Simulation summary

PET-MAD-S 1.6 (machine-learned potential) gives InAg<sub>2</sub>Ca (Fm-3m, cubic) (pressure: 3 GPa) a cell volume per atom of 20.5 Å³ per atom.
vdW-DF-cx predicts that CsBrI2 (R-3m) has a bulk modulus of 12 GPa.
rVV10 predicts that NbS<sub>2</sub>Cl<sub>2</sub> (C2/m, monoclinic) (constrained to the NbSe<sub>2</sub>Cl<sub>2</sub> lattice) has a lowest optical phonon frequency at Γ (imaginary shown as negative) of 76.89 cm-1.
PBEsol gives Mg<sub>4</sub>Rb<sub>2</sub>KCsSb<sub>4</sub> (I4mm, tetragonal) a formation energy from the elements of -0.59 eV/atom.
G0W0+BSE predicts that BiCdTlCl<sub>6</sub> (P312, trigonal) has a binding energy of the lowest Q = 0 exciton of 0.825 eV, a lowest optically allowed excitonic transition energy of 4.387 eV and a BSE refractive index at 589 nm of 2.047.
PET-OMat-S (machine-learned potential) predicts that YInSc2Te2 (P4mm) (-0.8% biaxial strain in the (001) plane) has a ΔE vs. the undeformed cell of 0.921 meV per atom and a ⟨σ<sub>∥</sub>⟩ (tension positive) of -0.686 GPa.
When CdO (Fm-3m) is measured, the volume is 12.94 Å³/atom (diffraction). LDA predicts that cadmium oxide (P6<sub>3</sub>/m, hexagonal) has a cell volume per atom of 18.9 Å³ per atom.
mTASK gives In<sub>4</sub>PAs<sub>2</sub>Sb (I-4, tetragonal) a m<sub>h</sub>* (harmonic average over directions) of 0.103 m_0.